HSE06@PBE predicts that O3-NaRhO2 (R-3m) (-3% biaxial strain in the (0001) plane) has a computed minimum direct band gap of 3.306 eV. Measurements on unstrained NaRhO2 (R-3m) find a band gap of 1.8 eV (298 K, UV-vis diffuse reflectance).
r2SCAN gives CaC2-I (I4/mmm) (+0.5% uniaxial strain along [110]) a computed minimum direct band gap of 2.726 eV.
HSE06@PBE predicts that SrGaSiH (P3m1) has a computed minimum direct band gap of 1.698 eV.
HSE06+D3(BJ) gives cubic magnesium germanide a computed minimum direct band gap of 1.769 eV. In experiments on it, the smallest direct gap is 1.6 eV (fluorite, Γ15 to Γ1 transition, from optical spectra).
PW91 gives zinc(II) oxide (ZnO) (+0.75% biaxial strain in the (0001) plane) a computed minimum direct band gap of 0.846 eV. Measurements on unstrained ZnO (P63mc) find a band gap of 3.2 eV (bulk).
B3LYP gives cubic magnesium silicide (+0.8% uniaxial strain along [111]) a computed minimum direct band gap of 3.031 eV. When unstrained Mg2Si (Fm-3m) is measured, the smallest direct gap is 2.17 eV.
HSE06@PBE gives LuRbTe2 (R-3m) a computed minimum direct band gap of 2.852 eV.
GW (G₀W₀@PBEsol) predicts that table salt (NaCl) has a computed minimum direct band gap of 8.018 eV. Experimentally, it has a band gap of 8.5 eV (NaCl structure, approximate value).